Calculated properties

Formula & Symmetry & Case & Functional & Remark & Result & experiment \\
\hline
hexagonal Mg2Ni & P6222 & -0.5% biaxial strain in the (11-20) plane & PBEsol & - & lattice constant a 5.126 Å; length of lattice vector c 13.01 Å; D$_{calc}$ 3.598 g/cm³; average distance from each atom to its closest neighbor 2.610 Å; minimum first-shell coordination distance d$_{min}$ of Ni 2.563 Å; maximum distance from Ni to its first-shell neighbors 2.662 Å & unstrained Mg2Ni (Mg2Ni type, P6222): density = 3.46 g/cm³; unstrained Mg2Ni (hexagonal, P6222): a = 5.19, c = 13.22 Å \\
C & Fd$\bar{3}$m, cubic & 9 GPa & PET-MAD-S 1.6 (machine-learned potential) & - & cell volume per atom 5.5 A^3/atom & C (Fd-3m) at ambient pressure: volume = 5.67 Å³/atom (313 K, diffraction) \\
dhcp Mg & P6$_{3}$/mmc, hexagonal & - & PBEsol & - & D$_{calc}$ 1.788 g/cm³; average distance from each atom to its closest neighbor 3.158 Å; lattice constant a 3.186 Å; length of lattice vector c 10.27 Å; mean Mg-site bond distance (CN = 12) 3.172 Å & Mg (phase not stated): density = 1.74 g/cm³ (hexagonal) \\
Cu2ZnSnS4 & I-4 & -2.25% uniaxial strain along [001], other dimensions held & PBEsol & - & average distance from each atom to its closest neighbor 2.285 Å; minimum first-shell coordination distance d$_{min}$ of Cu 2.257 Å; maximum distance from Cu to its first-shell neighbors 2.258 Å & - \\
Bi$_{4}$PO$_{4}$Cl & C2/m, monoclinic & - & HSE06 & - & calculated minimum direct energy gap 0.898 eV & - \\
In$_{5}$GaP$_{2}$As$_{4}$ & Cm, monoclinic & - & PBE & - & E$_{f}$ -0.24 eV atom⁻¹ & - \\
WTiN$_{2}$ & P$\bar{3}$m1, trigonal & fixed WMoN$_{2}$ cell & PBE & - & DOS near E$_{F}$ (about ±0.2 eV) 0.211 states/eV per atom; average electron speed at the Fermi level 4.088 10⁵ m/s & - \\
In$_{2}$ScGa$_{2}$AlN$_{6}$ & Cm, monoclinic & - & PBEsol & - & lattice constant a 12.19 Å; lattice parameter b 3.333 Å; length of lattice vector c 7.901 Å; D$_{calc}$ 5.609 g/cm³; average distance from each atom to its closest neighbor 1.974 Å; lattice angle β of the conventional cell 104.6 deg & - \\
Ba$_{4}$Ti$_{3}$O$_{10}$ & Cmce, orthorhombic & - & B3LYP & - & calculated bandgap energy 3.64 eV & - \\
zinc blende CdTe & F$\bar{4}$3m, cubic & -0.75% (001) biaxial strain & r2SCAN & - & calculated bandgap energy 1.15 eV & unstrained CdTe (β, F-43m): band gap = 1.44 eV (300 K) \\
LuY & P-6m2 & - & PBE & - & cell volume per atom 31.0 A^3/atom & - \\
tetragonal BaTiO$_{3}$ & P4mm, tetragonal & - & PBEsol & - & cell volume per atom 12.7 A^3/atom & volume = 12.81 Å³/atom (298 K, diffraction) \\
ordered Mg$_{0.5}$Zn$_{0.5}$F$_{2}$ & P$\bar{4}$2$_{1}$m, tetragonal & +3% (001) biaxial strain & PBE0@PBE & - & calculated minimum direct energy gap 8.165 eV & - \\
Cd2SnSiO6 & R3 & - & AM05 & doubtful & directionally averaged hole effective mass (harmonic mean) 2.342 m0 & - \\
Cs2S & P63/mmc & - & PBEsol & - & D$_{calc}$ 4.531 g/cm³; average distance from each atom to its closest neighbor 3.483 Å; lattice constant a 5.735 Å; length of lattice vector c 7.664 Å; mean distance between the Cs site and its first-shell neighbors 3.736 Å & Cs2S (Pnma): density = 4.19 g/cm³ (direct density measurement) \\
Sc$_{5}$InN$_{6}$ & Cmmm, orthorhombic & -0.75% (100) biaxial strain & PBE & - & lattice constant a 4.574 Å; lattice parameter b 13.57 Å; length of lattice vector c 4.517 Å; D$_{calc}$ 5.019 g/cm³; average distance from each atom to its closest neighbor 2.229 Å; minimum first-shell coordination distance d$_{min}$ of In 2.258 Å & - \\
Ta$_{3}$CN$_{2}$ & Imm2, orthorhombic & 50% unlike-species pairs, Imm2 ordering & PBE & - & DOS near E$_{F}$ (about ±0.4 eV) 0.401 states/eV per atom & - \\
ordered Ga$_{0.5}$Al$_{0.5}$Sb & Cm, monoclinic & under +6.75% shear between [100] and [010] & vdW-DF-cx & - & calculated bandgap energy 0.27 eV & - \\
CdHg2Te3 & Imm2 & +1.2% biaxial strain in the (001) plane & PBEsol & - & calculated bandgap energy 0.00 eV & - \\
RbPbI$_{2}$Br & P4/mmm, tetragonal & 3 GPa & LDA & - & conduction-band effective mass 0.12 m0 & - \\
Pt2ZnCoO4 & P2/m & - & LDA & doubtful: it includes the strain energy of another functional's geometry & E$_{f}$ -1.15 eV atom⁻¹ & - \\
MgTe & P6$_{3}$/mmc, hexagonal & 6 GPa & PBE+D3(BJ) & - & calculated bandgap energy 0.70 eV & MgTe (phase not stated) at ambient pressure: band gap = 3.49 eV \\
Li$_{3}$Zr$_{2}$Ir$_{3}$B & R3m, rhombohedral & - & PBEsol & - & DOS near E$_{F}$ (about ±0.2 eV) 0.585 states/eV per atom & - \\
RuP2 & Pnnm & on the lattice of RuAs2 & PET-MAD-S 1.6+D3(BJ) (machine-learned potential) & - & Hill-averaged shear modulus G$_{H}$ 114.6 GPa; Hill Young's modulus E$_{H}$ 276.5 GPa; Poisson's ratio (Hill) 0.206; longitudinal acoustic velocity (polycrystalline average) 7.556 km s⁻¹; polycrystalline transverse sound velocity 4.598 km s⁻¹; Debye characteristic temperature from elastic data 592.3 K & - \\
Sc$_{2}$GaN$_{3}$ & P$\bar{3}$m1, trigonal & - & SevenNet-0 (machine-learned potential) & - & lowest Γ-point phonon frequency excluding acoustic modes (imaginary reported as negative) 98.01 cm⁻¹ & - \\
Sc2GaAlO6 & R3 & - & r2SCAN & without LO-TO splitting & highest phonon wavenumber at q = 0 (without LO–TO splitting) 688 cm⁻¹ & - \\
Ni & Fm$\bar{3}$m, cubic & - & PBEsol & - & DOS near E$_{F}$ (about ±0.2 eV) 1.618 states/eV per atom; average electron speed at the Fermi level 2.940 10⁵ m/s; near-E$_{F}$ spin polarization -79.19 %; Hill-averaged shear modulus G$_{H}$ 110.5 GPa; Hill Young's modulus E$_{H}$ 285.7 GPa; elastic stiffness coefficient c$_{11}$ 322.4 GPa & shear modulus = 76 GPa (electroformed), Young's modulus = 214 GPa (293 K), C11 = 246.5 GPa (cubic, single crystal, 298 K) \\
RhTe$_{2}$ & Pnnm, orthorhombic & under uniaxial strain of +1% in the [010] direction, other dimensions fixed & PBE & doubtful: the average over energy may be far from the value at the Fermi level itself, and can even change the other way & DOS near E$_{F}$ (about ±0.2 eV) 0.777 states/eV per atom & - \\
TiYAl$_{2}$O$_{6}$ & P$\bar{3}$m1, trigonal & under +6.75% shear between [1$\bar{1}$00] and [0001] & PBE & - & net spin moment 0.10 μ_B/atom & - \\
ZrMn$_{2}$ Laves phase & - & - & r2SCAN & doubtful: it includes the strain energy of another functional's geometry & E$_{f}$ 0.14 eV atom⁻¹ & formation enthalpy = -74.1 kJ/mol (powder, high-temperature direct synthesis calorimetry) \\
BaSrZr2O6 & Amm2 & - & PBEsol & doubtful & directionally averaged hole effective mass (harmonic mean) 1.253 m0 & - \\
GeO$_{2}$ & I$\bar{4}$m2, tetragonal & - & PBE & doubtful & average distance from each atom to its closest neighbor 1.780 Å; mean Ge-site bond distance (CN = 4) 1.782 Å & - \\